Simulation summary

hexagonal Au$_2$Nb(11$\bar{2}$0) slab (P6/mmm, No. 191), 11.6 Å film by HLE17 -> calculated band gap 0.00 eV
SnCu$_3$, (001)-oriented film, about 10 Å thick, with In for the outermost Sn by r2SCAN -> density of states within about 0.2 eV of the Fermi level 0.311 states/eV per atom
Ru2RhCoAl4 (R3m), (11-20) surface, 8.3 Å film by PBEsol -> density of states within about 0.2 eV of the Fermi level 0.821 states/eV per atom
Os4SiGe3 (R3) by HSE06 -> onset of strong absorption (10 per μm) 1.826 eV, reflectance at 589 nm 42.56 %, refractive index at 589 nm 4.666, extinction coefficient at 589 nm 0.624, refractive index at 193 nm 3.237, extinction coefficient at 193 nm 1.868
Ti3NbPt12 (P4/mmm), neutral Ti vacancy (site 2 of 2), 32-atom cell, from the pure elements by MACE-MPA-0 (machine-learned potential) -> formation energy 2.83 eV
Sn$_4$CaSe$_6$, (100)-oriented film, about 9 Å thick (on the ordered crystal's own axes), with S for the outermost Se by PBEsol -> work function 4.83 eV
monoclinic WV$_2$Si$_3$Ge$_3$ (C2, No. 5) by LDA (remark: doubtful: it includes the strain energy of another functional's geometry) -> formation energy -0.31 eV/atom
Sc4Pt2AuAg (R-3m), (11-20) surface, 9.3 Å film by HSE06 (remark: doubtful: it includes the strain energy of another functional's geometry) -> surface energy 1.24 J/m2
monoclinic InIrO$_4$(001) slab (P2/c, No. 13), 5.3 Å film by HSE06 (remark: doubtful) -> calculated band gap 0.98 eV
monoclinic ordered CrGaSe$_{0.5}$S$_{2.5}$ (Cm, No. 8) by vdW-DF2 -> mean electron effective mass 0.96 m_e
orthorhombic ordered W$_{0.5}$Mo$_{0.5}$GeSi (Amm2, No. 38) by PBEsol -> volume 14.1 Å³/atom
ZnHgGe2P2As2 (P1) by v2-sregTM -> hole mass (harmonic mean over directions) 0.174 m_e
tetragonal MnLu$_2$Se$_4$ (I4$_1$/amd, No. 141), Ca substituting for Lu (Ca$_\text{Lu}$), 1 in 8 by HSE06 (remark: doubtful: it includes the strain energy of another functional's geometry) -> substitution energy 2.18 eV
monoclinic Ga$_2$In$_4$Te$_3$Se$_3$ (Cm, No. 8), 2D sheet, 1 layer by PET-OMat-S+D3(BJ) (machine-learned potential) -> cleavage energy 0.32 J/m2
orthorhombic Al$_2$InAs$_3$ (Cmc2$_1$, No. 36) by r2SCAN -> formation energy -0.55 eV/atom
Zn2PN3 (Cmc21) by vdW-DF-C09 -> calculated widest gap near the Fermi level 2.902 eV, calculated gap between filled and empty levels 2.902 eV; vs lab value: optical gap 3.7 eV (at an unstated temperature, by diffuse reflectance spectroscopy, on a powder)